First-principles data

formula & symmetry & system & method & remark & volume [Å^3/atom] & measured \\
\hline
CaEuMg₄Cu₄ intermetallic & P1̄ & - & DFT-HSE06 & - & 22 & - \\
VWB4 & Pmmm & +1% uniaxial strain along [100] & HISS+SOC & - & 8 & - \\
calcium selenide Ca₄Se₃ & R3̄m & - & r²SCAN+D3(BJ) & - & 29 & - \\
Cs₂Rb₂Au₂PAs & Pm & - & PET-OMat-S (machine-learned potential) & - & 36 & - \\
Au₃Sn intermetallic & I4/mmm & - & r²SCAN+rVV10 & - & 19 & - \\
Zr₂VRh₃ intermetallic & Immm & - & DFT-PBEsol & - & 16 & - \\
Cs2AgLaCl6 & Fm-3m & - & PET-OMat-S+D3(BJ) (machine-learned potential) & - & 33 & - \\
Mg₂Cd₂S₃Se & Pmm2 & - & MACE-MPA-0 (machine-learned potential) & - & 26 & - \\
Cr₄SbP₇ & P1 & - & DFT-r2SCAN & - & 14 & - \\
copper tin telluride Cu₂SnTe₃ & Imm2 & - & DFT-HSE06 & - & 29 & - \\
InY₂Pd₃ intermetallic & P4/mmm & - & r²SCAN+SOC & - & 20 & - \\
rubidium cobalt fluoride Rb₂CoF₄ & I4/mmm & - & DFT-r2SCAN & - & 17 & - \\
zinc lanthanum gold telluride Zn₂LaAuTe₄ & P2/m & - & DFT-PBEsol & doubtful: the cell's symmetry or starting geometry may have kept it from a lower structure & 26 & - \\
Mn₅CoIn₆ intermetallic & Immm & - & DFT-HSE06 & doubtful & 22 & - \\
MoRu₄Cu intermetallic & I422 & - & PET-OMat-S (machine-learned potential) & - & 14 & - \\
MgCd4Se5 & I-4 & - & DFT-r2SCAN & - & 28 & - \\
RbCdCl₂Br & P4/mmm & uniaxially strained by -1% along [001] & DFT-HSE06 & - & 30 & - \\
SnAs₄Se₇ & P3̄m1 & uniaxially strained by -1.2% along [112̄0] & rev-vdW-DF2 & - & 24 & - \\
Bi₂InS₄I & C2/m & biaxially strained by +3% in the (001) plane & DFT-r2SCAN & - & 29 & - \\
scandium tin nitride Sc₃Sn₂N₄ & R3̄m & - & DFT-HSE06 & - & 17 & - \\
D019 Fe3Ga & P63/mmc & -1% uniaxial strain along [0001] & DFT-PBEsol & - & 11 & unstrained Fe3Ga (Pm-3m): volume 12.45 Å³/atom (diffraction) \\
cubic double perovskite Ba₂YNbO₆ & - & uniaxially strained by +0.5% along [111] & MACE-MPA-0+D3(BJ) (machine-learned potential) & - & 15 & unstrained Ba2YNbO6 (Fm-3m): volume 14.99 Å³/atom (diffraction) \\
stannite Cu2ZnSiTe4 & I-42m & -3% uniaxial strain along [110] & DFT-HSE06 & - & 27 & - \\
Ti3Fe2Pd & P4/mmm & +2% biaxial strain in the (001) plane & SG4 & - & 14 & - \\
AuCu₂Li intermetallic & I4̄m2 & - & DFT-r2SCAN & - & 13 & - \\
Cu₃AsS₄ & I4̄2m & at 3 GPa & PET-MAD-S 1.6 (machine-learned potential) & - & 18 & Cu3AsS4 (Pmn21) at ambient pressure: volume 18.27 Å³/atom (diffraction) \\
Cd₄S₂SeTe & P3m1 & - & DFT (LDA) & - & 27 & - \\
KPb₃ intermetallic & R3̄m & - & WC & - & 32 & - \\
cadmium sulfide CdS & P3m1 & - & DFT-r2SCAN & - & 25 & CdS (F-43m): volume 24.81 Å³/atom (diffraction) \\
UHg₂ intermetallic & P6/mmm & - & DFT-r2SCAN & - & 23 & volume 23.00 Å³/atom (diffraction) \\
CaV2O6 & C2/m & +2.4% biaxial strain in the (001) plane & DFT-r2SCAN & - & 15 & - \\
Au6In2Bi & C2/m & - & DFT-r2SCAN & - & 20 & - \\